Formula, Symmetry, Method, Remark, Maximum zone-center phonon frequency (no LO-TO splitting) [cm^-1], experiment
magnetite (Fe3O4), #227, LAK, without LO-TO splitting, 657, "highest zone-centre phonon = 668 cm⁻¹ (magnetite, single crystal, A1g, highest of the Raman-active modes, polarized Raman)"
orthorhombic Sb2Se3, #62, vdW-DF-cx, without LO-TO splitting, 213, "highest zone-centre phonon = 213.3 cm⁻¹ (orthorhombic Pbnm, single crystal, Raman spectroscopy)"
rock-salt PbTe, #225, DFT-LDA, without LO-TO splitting, 47, "highest zone-centre phonon = 31.7 cm⁻¹ (a transverse optical mode, at 300 K)"
chalcopyrite CuFeS2, -, revPBE+D3, D3 may have made this false; without LO-TO splitting, 398, -
tetragonal BiOCl, #129, SCAN, without LO-TO splitting, 482, -
tetragonal BiOI, -, HSE06 hybrid DFT, without LO-TO splitting, 471, -
layered LiCoO2, -, r2SCAN meta-GGA, without LO-TO splitting, 609, "highest zone-centre phonon = 595 cm⁻¹ (rhombohedral layered, Raman spectroscopy)"
V2AlC MAX phase, #194, "PBEsol, harmonic, on the crystal relaxed again in that", without LO-TO splitting, 722, -
FeSb2O4, P42/mbc, PBE+U, without LO-TO splitting, 684, highest zone-centre phonon = 709 cm⁻¹ (polarised Raman)
rock-salt NaBr, -, AM05, without LO-TO splitting, 122, "NaBr (Fm-3m): highest zone-centre phonon = 135 cm⁻¹ (film, far-infrared transmission)"
scheelite-type SrMoO4, -, PBE+U, without LO-TO splitting, 872, "highest zone-centre phonon = 886 cm⁻¹ (powder, FT-Raman)"
cubic Cs2NaFeCl6, -, r2SCAN+D3, without LO-TO splitting, 293, "highest zone-centre phonon = 299.7 cm⁻¹ (single crystal, 110 K, polarised Raman scattering)"
TbPO4, I41/amd, AM05, without LO-TO splitting, 1037, "highest zone-centre phonon = 1048 cm⁻¹ (295 K, micro-Raman)"
fluorite-type PbF2, -, r2SCANh, without LO-TO splitting, 251, "highest zone-centre phonon = 257 cm⁻¹ (300 K, Raman scattering)"
Rb2ZrF6, P-3m1, r2SCAN+rVV10, without LO-TO splitting, 582, -
CsCl-type TlBr, #221, B3LYP, "negative for an imaginary frequency, so the structure is unstable in this method; without LO-TO splitting", -22, zone-centre TO phonon = 43 cm⁻¹ (table mostly at 300 K)